DFT results

Calculations on Na6AsPS8 (space group Pm, No. 6) with SG4 (remark: doubtful) yield an average electron effective mass of 1.93 m₀.
Experimentally, Bi2O2Se (I4/mmm) has an electron mass of 0.13 m_e (in the basal plane, Shubnikov-de Haas oscillations). With OFR2, we obtain for bismuth oxyselenide (space group I4/mmm, No. 139) an average electron effective mass of 0.17 m₀.